Computed values

When 10H-ZnS (space group P63mc) is calculated with Stillinger-Weber (force field), the cell volume per atom is 19.7 Å3/atom. Experiment gives it a volume of 19.76 Å³/atom (10-layer polytype, diffraction).

We ran MACE-MPA-0+D3(BJ) (machine-learned potential) on Hf3Zr2Se10 (space group P-3m1) (+1% biaxial strain in the (0001) plane) and found that its cell volume per atom is 24.6 Å3/atom.

When rhombohedral Fe3Li4O8W (space group R-3m) is calculated with PBE+U, the lattice parameter a is 6.171 angstrom and the c-axis lattice parameter is 14.61 angstrom.

When Ag2GaAlO4 (space group P-6m2) (+0.8% biaxial strain in the (10-10) plane) is calculated with PET-OMat-S (machine-learned potential), the strain energy per atom is 1.590 meV per atom and the average in-plane stress (tensile positive) is 2.649 GPa.

When VMoSTe3 (space group P3m1) is calculated with LDA, the calculated VBM–CBM gap is 0.00 eV.

When hexagonal O4SiTi (space group P63mc) is calculated with SevenNet-l3i5 (machine-learned potential) (remark: without LO-TO splitting), the ω_max(Γ) is 1058 cm⁻¹.

We ran PBEsol0 on anatase-type O2Sn and found that its calculated VBM–CBM gap is 3.65 eV. Experiment gives O2Sn (phase not stated) a band gap of 3.6 eV (bulk, approximate).

When hexagonal C3Hf2Mo (space group P63mc) (+4.5% uniaxial strain parallel to [11-20]) is calculated with PBE, the density of states within about 0.4 eV of the Fermi energy is 0.636 states/eV per atom.

We ran LDA (VWN) on rhombohedral AgO3Ta (space group R-3c) (+1.5% uniaxial strain parallel to [0001]) and found that its calculated E_g^dir is 1.768 eV.

When monoclinic B2CoMnPt2 (space group Cm) (under biaxial strain of +2.4% in the (001) plane) is calculated with PBEsol, the total magnetic moment per atom is 0.68 Bohr magnetons per atom.

When rock-salt HNi is calculated with r2SCAN, the ν_H is 0.350, the polycrystalline longitudinal sound velocity is 6.334 km s⁻¹, the v_t (polycrystal) is 3.046 km s⁻¹ and the Debye temperature derived from elastic moduli is 553.3 K. In the lab, it shows a Debye temperature of 366 K.

We ran PBEsol on Sr2NbTiO6 (space group P4/mmm) and found that its density of states within about 0.2 eV of the Fermi energy is 0.197 states/eV per atom.